DFT results

Task: estimate the r²SCAN result for ScNi2In2 [P-3m1, #164].
Answer: formation energy from the elements -0.41 eV atom⁻¹

Q: What does r²SCAN, for the best-conducting or the mean polarisation give for Hf2Se [P63/mmc, #194] (remark: above a zero of ε1 at 0.51 eV that is too damped to count)?
A: The lowest plasmon energy for the most conductive or the average polarisation is 19.02 eV.

Task: estimate the HSEsol result for K2CuAs [Cmcm, #63].
Answer: low-frequency dielectric constant 10.2

Q: What does r²SCAN give for the (210) surface of ThAl2 [Fd-3m]?
A: The WF is 3.62 eV.

Q: What does HSE give for Pd6Ag2S [Fm-3m, #225] (temperature: 300) (remark: without scattering by electrons; metallic, and in good metals electrons carry most of the heat; the lattice part leaves out scattering by electrons, so may be too high)?
A: The maximum directional lattice thermal conductivity κ_lat at T = 300 K (BTE with HSE06 force constants) is 2.05 W m-1 K-1, the orientation-averaged phonon thermal conductivity at 300 K excluding phonon-isotope scattering (BTE with the HSE06 hybrid functional) is 2.07 W m-1 K-1, the κph(300 K) along a from HSE06 Boltzmann transport calculations is 2.05 W m-1 K-1, the HSE06 phonon thermal conductivity in the b direction at 300 K from Boltzmann transport theory is 2.05 W m-1 K-1 and the HSE06 lattice thermal conductivity κ_lat in the c direction at 300 K from the phonon Boltzmann equation is 2.05 W m-1 K-1.

Task: estimate the r²SCAN result for zircon-type HfSiO4 (temperature: 300, grain: 1).
Answer: highest principal lattice thermal conductivity (LTC) at 300 K from an r2SCAN phonon BTE calculation 22.16 W m-1 K-1, lattice contribution to the thermal conductivity at 300 K (directional average, single isotope per element, r2SCAN + BTE) 20.39 W m-1 K-1, fractional four-phonon contribution to the inverse lifetime of heat-carrying phonons at 300 K from Boltzmann transport theory at the r2SCAN level 3.5 %, phonon mean-free-path at a normalised accumulated thermal conductivity of 0.5 at 300 K (Peierls–Boltzmann equation, r²SCAN) 88.5 nm, lattice thermal conductivity along the a axis at 300 K from the Boltzmann transport equation with r2SCAN 19.30 W m-1 K-1 and r2SCAN lattice thermal conductivity κL in the b direction at 300 K from the phonon Boltzmann equation 19.30 W m-1 K-1
When it is measured, the thermal conductivity is 13.3 W/(m K) (polycrystal, 97.6% dense, 303 K, laser flash and hot disk).

Q: What does derived from AMSET without the carriers' screening of phonons (r²SCAN's bands fitted to HSE06's, with spin-orbit coupling), and from the phonons' Boltzmann equation (r²SCAN) give for Cu2ZnSnS4 [I-4, #82]?
A: The ZT_max (n-type, T = 600 K, κph scaled from 300 K) is 0.102.

Q: What does G₀W₀@HSE06 with spin-orbit coupling give for Lu2CI2 [R-3m]?
A: The E_inv (G0W0, negative for inverted bands) is 2.01 eV and the G₀W₀ margin of the topological class is 2.01 eV.